DFT results

When Sr substituting for Y (site 1 of 2) in Y3Sc4N7 in R-3m (1 in 9) is calculated with r2SCAN, the lattice constant a is 3.315 Å, the lattice constant c is 56.93 Å, the mean distance from the doped site to its 6 nearest neighbours is 2.527 Å and the change in volume per atom is 1.020 %.
We ran PBEsol on NpAl2 intermetallic in Fd-3m and found that its lattice constant a is 7.644 Å. When it is measured, a = 7.785 Å (X-ray diffraction).
We ran r2SCAN on Ta_Sn in A15 Mo3Sn (1 in every 8 substituted) and found that its lattice constant a is 5.095 Å, its mean distance from the doped site to its 12 nearest neighbours is 2.828 Å and its change in volume per atom is 0.071 %.
When BeSiSb2 in I-42d is calculated with r2SCAN, the lattice constant a is 5.830 Å and the lattice constant c is 11.62 Å.
When Zn_Pd in Ca4PdAg intermetallic in P4/mcc (1 in every 4 substituted) is calculated with r2SCAN, the lattice constant a is 7.336 Å, the lattice constant c is 6.631 Å, the mean distance from the doped site to its 10 nearest neighbours is 3.183 Å and the change in volume per atom is 1.141 %.
We ran r2SCAN on Fe_V in cesium vanadium fluoride Cs2VF6 in Fm-3m (1 in every 4 substituted) and found that its lattice constant a is 9.021 Å, its mean distance from the doped site to its 6 nearest neighbours is 1.945 Å and its change in volume per atom is 1.414 %.
We ran r2SCAN on Ir_Pt in MgLaPt intermetallic in P4/nmm (1 in every 8 substituted) and found that its lattice constant a is 4.233 Å, its lattice constant c is 7.853 Å, its mean distance from the doped site to its 9 nearest neighbours is 2.974 Å and its change in volume per atom is -0.553 %.
We ran r2SCAN on Cu substituting for Pd (site 2 of 2) in VPd3Au12 in P4/mmm (1 in 6) and found that its lattice constant a is 4.043 Å, its lattice constant c is 16.43 Å, its mean distance from the doped site to its 12 nearest neighbours is 2.857 Å and its change in volume per atom is -0.436 %.
When In2Au2Sn intermetallic in P-3m1 is calculated with r2SCAN, the lattice constant a is 4.577 Å and the lattice constant c is 6.559 Å.
We ran PBEsol on Ti3IrCo2 intermetallic in P4/mmm and found that its lattice constant a is 2.941 Å and its lattice constant c is 9.256 Å.
We ran r2SCAN on Co_Pt (site 2 of 4) in titanium platinum nickel silicide TiPt4Ni3Si8 in Pm (1 in every 8 substituted) and found that its lattice constant a is 5.917 Å, its lattice constant b is 3.468 Å, its lattice constant c is 10.80 Å, its mean distance from the doped site to its 10 nearest neighbours is 2.554 Å and its change in volume per atom is -1.623 %.
When IrAl3 intermetallic in Cmcm is calculated with r2SCAN, the lattice constant a is 2.989 Å, the lattice constant b is 9.473 Å, the lattice constant c is 8.423 Å, the density is 7.609 g/cm³, the mean distance to the nearest neighbour is 2.571 Å and the shortest distance between two atoms is 2.567 Å.
When S substituting for O (site 3 of 8) in Mg7ZnO8 in Cm (1 in 32) is calculated with r2SCAN, the lattice constant a is 21.22 Å, the lattice constant b is 3.299 Å, the lattice constant c is 5.708 Å, the mean distance from the doped site to its 4 nearest neighbours is 2.316 Å and the change in volume per atom is 1.962 %.
We ran r2SCAN on Pd_Bi in yttrium bismuth oxide Y2BiO2 in I4/mmm (1 in every 5 substituted) and found that its lattice constant a is 3.872 Å, its lattice constant c is 13.28 Å, its mean distance from the doped site to its 20 nearest neighbours is 3.772 Å and its change in volume per atom is -1.370 %.
When LiNbO3-type ZnGeO3 in R3c is calculated with HSE06, the lattice constant a is 5.012 Å and the lattice constant c is 13.05 Å.
We ran r2SCAN on the iron nickel oxide FeNi2O4 in Fd-3m (remark: doubtful: two programs disagree under PBEsol) and found that its lattice constant a is 8.236 Å.
When Pb_Bi in indium bismuth selenide In3Bi3Se8 in R-3m (1 in every 6 substituted) is calculated with r2SCAN, the lattice constant a is 8.480 Å, the lattice constant c is 20.47 Å, the mean distance from the doped site to its 6 nearest neighbours is 3.035 Å and the change in volume per atom is -0.512 %.
When Zn substituting for As in a sheet of AsP (1 in 16) is calculated with r2SCAN, the lattice constant a is 3.437 Å, the lattice constant b is 5.957 Å, the height between the outermost atoms is 2.038 Å, the mean distance from the doped site to its 3 nearest neighbours is 2.320 Å and the change in area per atom is 0.578 %.
When BaCaTa2O6 in P4/mmm is calculated with r2SCAN, the lattice constant a is 4.043 Å and the lattice constant c is 8.076 Å.
When Sn2SbSe4 in Fdd2 is calculated with r2SCAN, the lattice constant a is 13.95 Å, the lattice constant b is 13.97 Å, the lattice constant c is 8.221 Å, the density is 5.595 g/cm³, the mean distance to the nearest neighbour is 2.776 Å and the mean distance from Se to its 4 nearest neighbours is 2.899 Å.
When SnSeTe in C2/m is calculated with PBEsol, the lattice constant a is 13.29 Å, the lattice constant b is 4.007 Å, the lattice constant c is 7.069 Å, the density is 6.580 g/cm³, the mean distance to the nearest neighbour is 2.804 Å and the β of the conventional cell is 119.3 °.
When Ba substituting for K in perovskite KZnF3 in Pm-3m (1 in 8) is calculated with PBEsol, the lattice constant a is 4.100 Å, the mean distance from the doped site to its 12 nearest neighbours is 2.812 Å and the change in volume per atom is 3.158 %.
We ran r2SCAN+D3(BJ) on S_Se (next to 1 Bi and 5 Sb) in Bi2Sb4Se3Te6 in P1 (1 in every 6 substituted) and found that its lattice constant a is 4.221 Å, its lattice constant b is 10.48 Å, its lattice constant c is 11.19 Å, its mean distance from the doped site to its 6 nearest neighbours is 2.976 Å and its change in volume per atom is -0.558 %.
We ran r2SCAN on Ru3Co5 intermetallic in Cmm2 and found that its lattice constant a is 5.167 Å, its lattice constant b is 8.230 Å and its lattice constant c is 4.483 Å.
We ran r2SCAN on the yttrium scandium indium nitride YScInN3 in P4/nmm and found that its lattice constant a is 3.336 Å, its lattice constant c is 13.99 Å, its density is 6.199 g/cm³, its mean distance to the nearest neighbour is 2.263 Å and its shortest distance between two atoms is 2.172 Å.
When Y2Rh3Cu intermetallic in R-3m is calculated with r2SCAN, the lattice constant a is 5.403 Å and the lattice constant c is 12.25 Å.
We ran r2SCAN on AlB2-type MgB2 in P6/mmm and found that its lattice constant a is 3.069 Å, its lattice constant c is 3.498 Å, its density is 2.672 g/cm³, its mean distance to the nearest neighbour is 2.011 Å and its mean distance from Mg to its 12 nearest neighbours is 2.490 Å. In experiments on it, a = 3.084, c = 3.522 Å (AlB2 type) and the density is 2.57 g/cm³ (hexagonal, 298 K).
When Mn_Ru (site 1 of 2) in TiTaRu2 intermetallic in Cmmm (1 in every 12 substituted) is calculated with r2SCAN, the lattice constant a is 6.214 Å, the lattice constant b is 18.60 Å, the lattice constant c is 3.102 Å, the mean distance from the doped site to its 14 nearest neighbours is 2.845 Å and the change in volume per atom is -0.732 %.
When Ta_V (site 1 of 7) in V15Mn intermetallic in Cmmm (1 in every 30 substituted) is calculated with r2SCAN, the lattice constant a is 5.946 Å, the lattice constant b is 8.452 Å, the lattice constant c is 8.401 Å, the mean distance from the doped site to its 8 nearest neighbours is 2.665 Å and the change in volume per atom is 1.288 %.
When the iridium platinum germanide Ir2PtGe4 in C2/m is calculated with r2SCAN, the lattice constant a is 12.14 Å, the lattice constant b is 3.655 Å, the lattice constant c is 6.199 Å, the density is 11.52 g/cm³, the mean distance to the nearest neighbour is 2.419 Å and the β of the conventional cell is 114.2 °.
We ran r2SCAN on MgSc2In intermetallic in Pmmm and found that its lattice constant a is 3.286 Å, its lattice constant b is 4.282 Å, its lattice constant c is 6.440 Å, its density is 4.198 g/cm³, its mean distance to the nearest neighbour is 3.134 Å and its shortest distance between two atoms is 3.126 Å.
When SnSSe in C2/m is calculated with HSE06+D3, the lattice constant a is 25.84 Å, the lattice constant b is 3.733 Å, the lattice constant c is 6.451 Å, the density is 5.062 g/cm³, the mean distance to the nearest neighbour is 2.608 Å and the β of the conventional cell is 104.3 °.